First-principles data

We ran DFT (PBE) on a neutral Zn-on-Se antisite (next to 1 Mg and 3 Zn) in Cd3MgZn2S4Se2 in P3m1 (36-atom cell) and found that its mean outward shift of the defect site's first shell of neighbours is 0.100 Å and its largest shift of a host atom is 0.196 Å.
When In7As6Sb in I-4m2 is calculated with DFT (PBE) (remark: doubtful: it includes the strain energy of another functional's geometry), the formation energy is -0.21 eV/atom.
We ran DFT (PBE) on a neutral hafnium monovacancy in Ni2HfSi2 in I4/mmm (25-site supercell, all Δμ = 0 relative to the elemental phases) (remark: doubtful: it includes the strain energy of another functional's geometry) and found that its formation energy is 3.71 eV.
We ran DFT (PBE) on a Sn(001) slab in Cmce (6.5 Å thick film) and found that its mean distance to the nearest neighbour is 3.085 Å, its distance between the film's outermost nuclei is 4.933 Å and its shortest distance between two atoms is 3.044 Å.
We ran DFT (PBEsol) on a substitutional tellurium impurity at the selenium site in CrNaSe2 in R-3m (sublattice concentration 1/14) and found that its net spin moment of the cell is 21 μB and its largest spin moment on one atom is 2.829 μB.
When NiCo2Fe3 in Cmmm is calculated with DFT (PBEsol), the density of states within about 0.2 eV of the Fermi level is 0.924 states/eV per atom, the spin polarisation near the Fermi level is -70.71 % and the largest spin moment on one atom is 2.681 μB.
When a thin film exposing the (100) face of TiSi (approx. thickness 10 Å, Cu instead of the outermost Si) is calculated with DFT (PBE), the work function is 3.07 eV.
We ran DFT (PBE) on Cd2AsCl in P3m1 and found that its lattice constant a is 4.506 Å, its lattice constant c is 7.041 Å, its density is 4.495 g/cm³, its mean distance to the nearest neighbour is 2.649 Å and its shortest distance between two atoms is 2.574 Å.
When ordered MoS0.5SeTe0.5 in P3m1 is calculated with HSE06@PBE, the calculated widest gap near the Fermi level is 0.950 eV and the calculated gap between filled and empty levels is 0.950 eV.
When α-quartz GeO2 in P3221 is calculated with hybrid DFT (HSE06), the calculated smallest direct gap is 4.972 eV. Experiment gives it a band gap of 6.6 eV (hexagonal, quartz type).
When a neutral Nb vacancy in NbMoRu6 in P4/mmm (under +2% of biaxial strain in the (001) plane, 32-atom cell) is calculated with DFT-LDA, the density of states within about 0.4 eV of the Fermi level is 1.198 states/eV per atom.
When an ordered In0.25Ga0.5Al0.25Sb(11-20) slab in R3m (8.8 Å thick film) is calculated with r2SCAN+rVV10, the ionization energy is 4.88 eV.
When the (010) surface of Pb3Cd2Se5 in C2/m (12.0 Å film) is calculated with DFT (r2SCAN), the electron affinity is 3.54 eV.
We ran r2SCAN+rVV10 on NiIr2Si6 in Immm and found that its density of states within about 0.4 eV of the Fermi level is 0.235 states/eV per atom.
When a neutral nitrogen antisite on the sulfur site in beta-Zr2N2S (30-site supercell, all Δμ = 0 relative to the elemental phases) is calculated with DFT (PBE) (remark: doubtful: it includes the strain energy of another functional's geometry), the formation energy is 3.38 eV.
When a B2 KI(110) slab (6.1 Å thick film) is calculated with PBE0@PBE, the calculated smallest direct gap is 4.757 eV. In experiments on bulk KI (rocksalt, Fm-3m), the band gap is 6.2 eV.